Calculated properties

Crystal; Symmetry; Case; Theory; Remark; Result; experiment
hawleyite (cadmium sulfide); -; pressurized to 4 GPa; PBE; -; m_h* (harmonic average over directions) 0.300 m₀; CdS (P63mc) at ambient pressure: hole mass 0.8 m_e (300 K)
SrGaSnH (strontium gallium tin hydride); P3m1; -; PBEsol; -; "m_h* (harmonic average over directions) 0.070 m₀; Hill shear modulus 33.85 GPa; Young's modulus E in the Hill approximation 80.94 GPa; single-crystal elastic constant C11 117.2 GPa; single-crystal elastic constant C12 29.45 GPa"; -
rock-salt magnesium sulfide; -; -; PBE; -; m_h* (harmonic average over directions) 0.499 m₀; -
wurtzite zinc sulfide; P63mc; -; vdW-DF-cx; -; m_h* (harmonic average over directions) 0.430 m₀; hole mass 1.4 m_e (along c, top)
NaAgBr2 (sodium silver bromide); P4/mmm; -; AM05; -; m_h* (harmonic average over directions) 0.586 m₀; -
RbNa3Br4; Pm-3m; -; PBE+D4; -; "m_h* (harmonic average over directions) 1.126 m₀; excess enthalpy over a mechanical mixture of Fm-3m NaBr and Fm-3m RbBr 80.01 meV per atom"; -
wurtzite aluminum nitride; P63mc; -; LDA; -; m_h* (harmonic average over directions) 0.709 m₀; -
CdZnTe2 (cadmium zinc telluride); P-4m2; -; r2SCAN; -; m_h* (harmonic average over directions) 0.217 m₀; -
PbBrCl (lead bromochloride); P4/nmm; -; r2SCAN; doubtful; m_h* (harmonic average over directions) 0.706 m₀; -
B2NP; P-4m2; -1.5% biaxial strain in the (001) plane, other dimensions held; LDA; -; m_h* (harmonic average over directions) 0.299 m₀; -
rutile SnO2; P42/mnm; at 3 GPa; LDA; -; m_h* (harmonic average over directions) 1.358 m₀; -
cubic sodium sulfide; -; -; LDA (VWN); doubtful; m_h* (harmonic average over directions) 0.900 m₀; -